Task: estimate the r2SCAN result for In2AlGaSb3As (space group Amm2).
Answer: D<sub>calc</sub> 5.248 g/cm³, average nearest-neighbour interatomic distance 2.629 angstrom, cell length a 4.392 angstrom, cell length b 8.832 angstrom, c-axis lattice parameter 12.51 angstrom and mean bond length between the Sb site and its 4 nearest neighbours 2.732 angstrom

In the lab, unstrained LiNbO3 (R3c) shows a smallest direct gap of 3.8 eV (single crystal, optical absorption).
Q: What does HSE06 give for ferroelectric lithium niobate (+1.5% (0001) biaxial strain)?
A: The calculated lowest direct bandgap is 4.896 eV.

Q: What does PW91 give for Cd<sub>2</sub>BeS<sub>2</sub>Se (space group Imm2)?
A: The calculated electronic band gap is 1.6 eV.

Task: estimate the PBE+D3(BJ) result for Hf<sub>4</sub>ZrSe<sub>10</sub> (space group P-3m1).
Answer: cell length a 3.722 angstrom, c-axis lattice parameter 30.34 angstrom, D<sub>calc</sub> 7.275 g/cm³, average nearest-neighbour interatomic distance 2.671 angstrom, d<sub>min</sub>(Hf–first shell) 2.667 angstrom and distance from Hf to its farthest first-shell neighbor 2.668 angstrom

Task: estimate the PBE result for LaYAl<sub>2</sub>O<sub>6</sub> (space group P4/mmm).
Answer: electron effective mass 0.52 m_0

Task: estimate the PBEsol result for PtNi3Ga4 (space group R3) (+1.5% biaxial strain in the (0001) plane).
Answer: density of states within about 0.2 eV of the Fermi energy 0.337 states/eV per atom

Task: estimate the PBEsol result for V<sub>3</sub>Mn<sub>3</sub>Sn<sub>2</sub> (space group Pm) (at 2.5 GPa).
Answer: volume per atom 14 Å³ per atom

Task: estimate the MS2 result for a freestanding sheet of GST124 (under an in-plane biaxial strain of +3%) (remark: doubtful).
Answer: IP 5.4 eV

Task: estimate the PET-MAD-S 1.6+D3(BJ) (machine-learned potential) result for In3GaSe4 (space group P3m1) (+1% biaxial strain in the (0001) plane, other dimensions held).
Answer: strain-induced change in total energy 1.665 meV/atom and mean in-plane normal stress in the tension-positive convention 0.924 GPa

Q: What does PBE give for Na<sub>3</sub>AuO<sub>2</sub> (space group R-3c)?
A: The electron effective mass is 0.96 m_0.

Task: estimate the PBE result for PtFeCo (space group I4mm) (remark: doubtful).
Answer: density of states within about 0.2 eV of the Fermi energy 0.887 states/eV per atom

Task: estimate the WC result for Bi (space group Im-3m) (remark: doubtful: it includes the strain energy of another functional's geometry).
Answer: structural energy difference relative to the Cmce form 48.44 meV/atom

Q: What does PBEsol give for yttrium arsenide (space group Fm-3m) (keeping the LaAs lattice) (remark: without LO-TO splitting)?
A: The highest Γ-point phonon frequency is 118 cm-1.

Q: What does LAK give for alpha-gallium?
A: The density of states within about 0.2 eV of the Fermi energy is 0.182 states/eV per atom and the Fermi velocity averaged over the Fermi surface is 8.420 10⁵ m/s.

In experiments on MgCo6Ge6 (P6/mmm), the volume is 13.27 Å³/atom (diffraction).
Q: What does SevenNet-l3i5 (machine-learned potential) give for MgCo<sub>6</sub>Ge<sub>6</sub> (space group P6/mmm)?
A: The volume per atom is 13 Å³ per atom.

Q: What does r2SCAN+D3(BJ) give for WMo3S8 (space group Imm2) (-2% uniaxial strain along [001])?
A: The strain-induced change in total energy is 5.212 meV/atom and the uniaxial stress σ (positive in tension) is -4.655 GPa.

Task: estimate the PBE+D3(BJ) result for Hf<sub>2</sub>ZrS<sub>6</sub> (space group P-3m1).
Answer: volume per atom 22 Å³ per atom

As measured, NaOH (Cmcm) has a formation enthalpy of -425.8 kJ/mol (powder, 298.15 K, solution calorimetry in water).
Q: What does PBEsol give for sodium hydroxide (space group Pbcm)?
A: The E<sub>form</sub> is -1.4 eV atom⁻¹.

When unstrained HfO2 (monoclinic, P21/c) is measured, the smallest direct gap is 5.61 eV (powder, 300 K, diffuse reflectance).
Q: What does HSE06@PBE give for monoclinic hafnium oxide (-3% uniaxial deformation along [001])?
A: The calculated lowest direct bandgap is 6.188 eV.

Task: estimate the PBEsol result for SrAg<sub>4</sub>AsBi (space group R3m).
Answer: D<sub>calc</sub> 8.692 g/cm³, average nearest-neighbour interatomic distance 2.823 angstrom, cell length a 4.634 angstrom, c-axis lattice parameter 24.75 angstrom and mean bond length between the As site and its 10 nearest neighbours 2.977 angstrom

Q: What does PET-OMat-S (machine-learned potential) give for HfSi7C8 (space group P3m1) (remark: without LO-TO splitting)?
A: The highest Γ-point phonon frequency is 886 cm-1.

Q: What does PBEsol give for SnGeO<sub>4</sub> (space group Pmn2<sub>1</sub>)?
A: The distance from Ge to its farthest first-shell neighbor is 1.962 angstrom.

Q: What does LDA give for MgSnO<sub>2</sub> (space group P4mm)?
A: The volume per atom is 17 Å³ per atom.

Task: estimate the PBEsol result for La<sub>2</sub>ScAlO<sub>6</sub> (space group C2/m) (keeping the La<sub>2</sub>LuAlO<sub>6</sub> lattice).
Answer: electron effective mass 1.01 m_0

Q: What does r2SCAN give for Pt<sub>2</sub>Ge (space group P6<sub>3</sub>/mmc)?
A: The density of states within about 0.2 eV of the Fermi energy is 0.447 states/eV per atom.

Q: What does PET-OMat-S (machine-learned potential) give for MgCdCa2O4 (space group P3m1)?
A: The VRH shear modulus G is 32.20 GPa, the Hill-averaged Young's modulus is 86.63 GPa, the stiffness matrix element C11 is 119.7 GPa, the stiffness matrix element C12 is 90.86 GPa, the stiffness matrix element C13 is 61.48 GPa and the stiffness matrix element C33 is 174.8 GPa.

Task: estimate the PET-OMAD-S+D3(BJ) (machine-learned potential) result for GeSi<sub>2</sub>O<sub>6</sub> (space group C222) (-1.5% uniaxial deformation along [001]).
Answer: volume per atom 14 Å³ per atom

Q: What does PET-OMat-S (machine-learned potential) give for ZrTiN2 (space group Cm)?
A: The volume per atom is 11 Å³ per atom.

Task: estimate the Vashishta (force field) result for silica (space group Ama2) (+2% (100) biaxial strain).
Answer: strain-induced change in total energy 2.175 meV/atom and mean in-plane normal stress in the tension-positive convention 1.161 GPa

In the lab, unstrained CdSe (P63mc) shows a volume of 28.05 Å³/atom (diffraction).
Q: What does LAK give for wurtzite CdSe (space group P63mc) (-1.5% uniaxial strain along [0001])?
A: The volume per atom is 30 Å³ per atom.

Task: estimate the PBEsol result for Hf<sub>2</sub>Zr<sub>2</sub>TiS<sub>10</sub> (space group R-3m).
Answer: D<sub>calc</sub> 5.621 g/cm³, average nearest-neighbour interatomic distance 2.507 angstrom, cell length a 4.651 angstrom, c-axis lattice parameter 42.94 angstrom and average distance from the S site to the atoms in its nearest-neighbour shell 2.753 angstrom

Q: What does PBE+D3(BJ) give for NbWN₂Cl₂ (space group No. 8)?
A: The cell length a is 11.16 angstrom, the cell length b is 3.077 angstrom, the c-axis lattice parameter is 5.334 angstrom, the D<sub>calc</sub> is 6.897 g/cm³, the average nearest-neighbour interatomic distance is 2.183 angstrom and the cell angle beta (conventional cell) is 98.94 degrees.